Calculations on Sc4InN5 (I4/m) with PBEsol yield a calculated band gap of 0.92 eV.

Calculations on a neutral Nb-on-Ti antisite in TiNb2TaC4 (P2/m) (32-atom cell) with PBEsol yield an electronic DOS in a window of about ±0.4 eV centered on the Fermi energy of 0.335 states/eV per atom.

With PBE, we obtain for the (100) orthorhombic MgSiN2 surface (film thickness 10.6 Å) a calculated minimum direct band gap of 2.228 eV. Experiment gives MgSiN2 (Pna21) a smallest direct gap of 6.35 eV (film, optical transmittance).

Calculations on the (100) TiO2-II surface (film thickness 9.1 Å) with revPBE yield an electron affinity χ of 5.16 eV. When TiO2 (phase not stated) is measured, the electron affinity is 4 eV.

With r²SCAN, we obtain for AlMoB MAB phase an electronic DOS in a window of about ±0.4 eV centered on the Fermi energy of 0.208 states/eV per atom.

Calculations on a neutral B self-interstitial in Cr23C6-type Co23B6 (calculated in a cell of 29 atoms) with PBE yield a max. displacement of host atoms of 0.035 Å.

With r²SCAN, we obtain for a neutral vacant In site (site 2 of 5) in triclinic In5P2AsSb2 (#1) (calculated in a cell of 30 atoms) an average outward relaxation of the first-neighbor shell around the defect of -0.642 Å and a max. displacement of host atoms of 2.356 Å.

With PBE, we obtain for the (100) surface of HfCoNiSi2 (I-4m2) (3.7 Å film) an electronic DOS in a window of about ±0.2 eV centered on the Fermi energy of 0.624 states/eV per atom.

Calculations on orthorhombic ordered Mg0.25Zn0.75O (#38) with BLYP yield a calculated band gap of 1.49 eV. When Mg0.25Zn0.75O (alloy, P63mc) is measured, the band gap is 3.83 eV (film, optical absorption).

Calculations on tetragonal HfCeN2 (#123) with PBEsol yield a unit-cell parameter a of 3.363 Å, a c of 4.738 Å, a D_calc of 10.74 g/cm3, a ⟨d_NN⟩ of 2.369 Å and a closest atom–atom distance of 2.369 Å.

With PBEsol, we obtain for hexagonal ZnPbS2 (#186) a calculated largest energy gap near the Fermi level of 0.746 eV and a calculated occupied-unoccupied gap of 0.746 eV.

Calculations on orthorhombic ordered HfSi0.5Ge0.5 (#47) with PET-OMat-S (machine-learned potential) yield a volume of 18.4 Å³ per atom.

With PBEsol, we obtain for Li incorporated on the Au sublattice in β-AuTi3 (#223) (substitution level 1/8) an energy of substitution of 3.03 eV.

Calculations on tetragonal MoW2Ta2 (#107) with PBE yield a volume of 16.7 Å³ per atom.

With PBE, we obtain for the (11-20) surface of WCo (P-6m2) (6.7 Å film) a net spin moment of 0.41 μB per atom.

With revPBE, we obtain for the (100) monoclinic ordered PbSe0.75Te0.25 surface (#12) (film thickness 21.4 Å) an E_vac − E_VBM of 4.91 eV.